Q: What does GGA-PBEsol give for TiHfNi₂O₆ (#146)?
A: The V/N is 10.4 Å^3/atom.

Q: What does MACE-MPA-0 (machine-learned potential) give for Bi2O2S (R3m) (remark: doubtful: it includes the strain energy of another functional's geometry)?
A: The heat of formation is -0.85 eV atom⁻¹.

Q: What does SevenNet-l3i5 (machine-learned potential) give for GaSc₆N₇ (#71)?
A: The heat of formation is -1.67 eV atom⁻¹.

Q: What does PET-OMat-S (machine-learned potential) give for Ni2OS (P-6m2) (at 10 GPa)?
A: The V/N is 11.6 Å^3/atom.

Q: What does LAK give for RuNi2Si (Fm-3m) (on the lattice of RuNi2Ge)?
A: The electronic DOS in a window of about ±0.2 eV centered on the Fermi energy is 0.668 states/eV per atom, the average Fermi velocity is 4.563 10⁵ m/s, the spin polarization near the Fermi level is -37.95 % and the highest spin magnetic moment among all atomic sites is 1.773 μB.

Q: What does GGA-PBEsol give for ZnCdSSe (#156) (-0.8% uniaxial strain along [0001]) (remark: without LO-TO splitting)?
A: The ω_max(Γ) is 281 1/cm.

Task: estimate the MACE-MPA-0 (machine-learned potential) result for Re₄S₃Se₃Te₂ (#156) (remark: doubtful: it includes the strain energy of another functional's geometry).
Answer: heat of formation -0.09 eV atom⁻¹

Task: estimate the rev-vdW-DF2 result for ReSnS₄ (#10).
Answer: V/N 20.1 Å^3/atom

Task: estimate the PET-OMat-S (machine-learned potential) result for β-zirconium (#229) (at 1.5 GPa).
Answer: V/N 22.4 Å^3/atom
Experimentally, Zr (Im-3m) at ambient pressure has a volume of 23.72 Å³/atom (diffraction).

Task: estimate the vdW-DF2 result for InBAl₂N₄ (#8).
Answer: heat of formation -0.92 eV atom⁻¹

Task: estimate the r2SCAN0 result for hafnium titanate (HfTiO₄) (#7).
Answer: calculated direct gap E_g,dir 5.590 eV

Task: estimate the GGA-PBEsol result for Ge₇Si (#25) (+3% biaxial strain in the (100) plane, other dimensions held).
Answer: avg. NN distance r_NN 2.480 Å, minimum distance from Si to its nearest neighbors 2.459 Å and longest Si–neighbour distance in the first coordination sphere 2.468 Å

Task: estimate the MACE-MPA-0 (machine-learned potential) result for TaWN2 (Pmm2) (+1% biaxial strain in the (010) plane).
Answer: ΔE vs. the undeformed cell 4.449 meV/atom and mean in-plane stress σ_∥ (positive = tensile) 6.813 GPa

Q: What does rev-vdW-DF2 give for SnPbO₂ (#99) (+1.5% uniaxial strain along [110], other dimensions held)?
A: The avg. NN distance r_NN is 2.267 Å, the minimum distance from Sn to its nearest neighbors is 2.234 Å and the longest Sn–neighbour distance in the first coordination sphere is 2.234 Å.

Task: estimate the rev-vdW-DF2 result for MoWO₆ (#31) (+1% biaxial strain in the (010) plane).
Answer: hole conductivity effective mass (directional harmonic mean) 1.904 m_0, ΔE vs. the undeformed cell 2.186 meV/atom and mean in-plane stress σ_∥ (positive = tensile) 2.817 GPa

Task: estimate the HSE03 result for magnesium germanium nitride (MgGeN₂) (#156) (+1% biaxial strain in the (0001) plane).
Answer: calculated electronic band gap 0.88 eV
In the lab, MgGeN2 (Pna21) shows a band gap of 4.28 eV (film, optical transmittance).

Task: estimate the r²SCAN result for ZrGe2SiO8 (C2/m).
Answer: calculated direct gap E_g,dir 2.918 eV

Task: estimate the GGA-PBEsol result for SnSi₂ (#119) (on the lattice of GeSi2).
Answer: avg. NN distance r_NN 2.356 Å and mean distance between the tin site and the 4 closest atoms 2.441 Å

Q: What does revPBE give for LiZnP (F-43m)?
A: The incompressibility is 61 GPa.

Task: estimate the GGA-PBEsol result for Fe₄HfSc (#216) (+3% biaxial strain in the (110) plane, other dimensions held).
Answer: calculated electronic band gap 0.00 eV

Task: estimate the SevenNet-0 (machine-learned potential) result for Hg2SSe (P3m1) (+3% biaxial strain in the (0001) plane).
Answer: V/N 29.8 Å^3/atom

Q: What does HSE06@PBE give for monoclinic indium(II) selenide?
A: The calculated direct gap E_g,dir is 1.665 eV.
As measured, InSe (layered) has a smallest direct gap of 1.42 eV (optical).

Q: What does GGA-PBEsol give for Sn₂SeTe (#8)?
A: The V/N is 28.6 Å^3/atom.

Q: What does RPBE give for TaTi₇SiC₃ (#8) (+4.5% shear strain between [001] and [010])?
A: The calculated electronic band gap is 0.00 eV.